First-principles data

compound  symmetry  functional  result  measured
Cd3Zr8Mg2Na2N4  P3m1, no. 156  DFT (r2SCAN)  density 5.49 g/cc; cohesive energy (E_coh) 4.74 eV/atom; density of states at the Fermi level 0.349 per eV per atom  -
Hf4CsO7N  C2/c, no. 15  hybrid DFT (HSE06)  theoretical band-gap energy 5.3 eV  -
Zn4B6O13  I-43m, no. 217  hybrid DFT (HSE06)  theoretical band-gap energy 5.5 eV  band gap = 5.71 eV (UV cutoff edge in transmission)
SnPt2Sb  P-6m2, no. 187  DFT (r2SCAN)  elastic shear modulus 43 GPa; Young's modulus 117 GPa  -
(10-12) PtLiSb2 surface  P-3m1, no. 164  DFT (r2SCAN)  E_vac − E_F 4.4 eV  -
La2BaO4  Fd-3m, no. 227  r2SCAN+rVV10  elastic shear modulus 26 GPa; Young's modulus 73 GPa  -
V2SnBr6  P-31c, no. 163  r2SCAN+rVV10  theoretical band-gap energy 1.9 eV  -
AlBeZnHgCuTe5  C2, no. 5  DFT (r2SCAN)  ion-clamped dielectric constant (r²SCAN) 8.86  -